With PBEsol, we obtain for orthorhombic MgIn2AlSn2 (space group Ibam) a lowest optical phonon frequency at Γ (imaginary shown as negative) of 27.25 cm-1.

With r2SCAN, we obtain for rhombohedral CrZnO2 (space group R-3m) a total magnetic moment per atom of 0.64 Bohr magnetons per atom.

Calculations on rhombohedral CaBi2SiO6 (space group R3) with DD-r²SCANH yield a theoretical Eg^dir of 4.407 eV.

With PBEsol+D3(BJ), we obtain for Cs2KHSe2O8 (space group C2/m) (remark: doubtful: it includes the strain energy of another functional's geometry) a ΔEf of -1.38 eV atom⁻¹.

Calculations on trigonal TlZnSbBr6 (space group P312) with vdW-DF3-opt2 yield an atomic volume of 33.3 Å3/atom.

Calculations on tetragonal BaCu2S2 (space group I4/mmm) (+0.75% uniaxial strain along [110]) with PBEsol yield a strain energy Es of 0.206 meV per atom and a uniaxial normal stress (compression negative) of 0.532 GPa.

Calculations on tetragonal BaMn2As2 (space group I4/mmm) (+1% biaxial strain in the (100) plane) with PBEsol yield a total magnetic moment per atom of 0.00 Bohr magnetons per atom.

In the lab, Mg3N2 (Ia-3) shows a band gap of 2.8 eV. Calculations on Mg3N2 (space group P-3m1) with HSE06 yield a theoretical Eg^dir of 2.837 eV and a median photon energy hν for optical transitions of 7.771 eV.

Calculations on KBiTi2O6 (space group R3) with HSE06+BSE yield a median photon energy hν for optical transitions of 6.385 eV.

With PET-OMat-S (machine-learned potential), we obtain for orthorhombic ScNaSnS4 (space group Imma) (remark: without LO-TO splitting) an ω_max(Γ) of 323 cm-1.

Calculations on cubic CsPbBr3 (space group Pm-3m) with LDA yield an electron band mass of 0.19 mₑ.

Calculations on RbPbBr3 (space group Pnma) with SCAN yield a direction-averaged hole mass mh (harmonic mean) of 1.494 mₑ.

With HSE06, we obtain for cubic NaSrTiNbO6 (space group F-43m) a ρ of 4.812 g/cm^3, a nearest-neighbor distance averaged over all atoms of 2.113 angstrom, a unit cell dimension a of 7.827 angstrom and a mean Ti-site bond distance (CN = 6) of 1.947 angstrom.

With rev-vdW-DF2, we obtain for tetragonal TiGe (space group P4/mmm) an atomic volume of 16.0 Å3/atom.

Calculations on Cd5OTe4 (space group I-4m2) with evGW0@PBEsol yield a theoretical band gap of 1.06 eV.

With HSE06, we obtain for tetragonal ZnZrO3 (space group I4/mcm) a theoretical band gap of 2.09 eV.

Calculations on tetragonal Ag9Cu (space group P4/m) with LDA (VWN) yield an electronic DOS in a window of about ±0.2 eV centered on the Fermi energy of 0.270 states/eV per atom.

Calculations on hexagonal LiNbTe2 (space group P6_3/mmc) with r2SCAN yield an electron band mass of 0.52 mₑ.

With r²SCAN+SOC, we obtain for Pd2Cd (space group C2/m) a ΔEf of -0.37 eV atom⁻¹.

Calculations on tetragonal Fe3B (space group I-42m) (+1.5% biaxial strain in the (001) plane) with PET-OMat-S (machine-learned potential) yield an atomic volume of 9.8 Å3/atom.

Calculations on hexagonal Ti5Ta (space group P-62m) (+2.4% uniaxial strain along [0001]) with HSE12s yield an electronic DOS in a window of about ±0.2 eV centered on the Fermi energy of 1.070 states/eV per atom, a strain energy Es of 7.679 meV per atom and a uniaxial normal stress (compression negative) of 5.799 GPa.

With r²SCAN+D3(BJ), we obtain for tetragonal Cu2Bi2O2SSe (space group P4mm) an atomic volume of 16.4 Å3/atom.

Calculations on Al2SnSe (space group I-42d) with TM yield a direction-averaged hole mass mh (harmonic mean) of 0.498 mₑ.

Calculations on SnTiBr6 (space group Fm-3m) with LDA (remark: doubtful) yield an electron band mass of 1.89 mₑ.